Simulation summary

- monoclinic MoWO$_6$ [P2$_1$/c]: r²SCAN+U bulk modulus B 40 GPa
- rhombohedral Sr$_3$LaB$_3$O$_9$ [R$\bar{3}$]: an estimate of Ce³⁺'s light (r²SCAN+U ΔSCF and a learned potential's force constants) estimated Stokes shift for trivalent cerium 0.39 eV, est. emission FWHM per band (Ce³⁺ doublet, 300 K) 280 meV
- TaNi12In2Te2 [I4mm]: r²SCAN bulk modulus B 151 GPa
- trigonal W$_2$B [P3$_2$21]: r²SCAN mass per unit volume 17.07 g/cc, decomposition energy ΔE$_d$ (compound minus competing phases) 12 meV/atom, cohesive energy (E$_{coh}$) 7.63 eV/atom, electronic density of states at the Fermi level N(E$_F$) 0.51 per eV per atom [expt.: W2B (I4/mcm): density 17.09 g/cm³]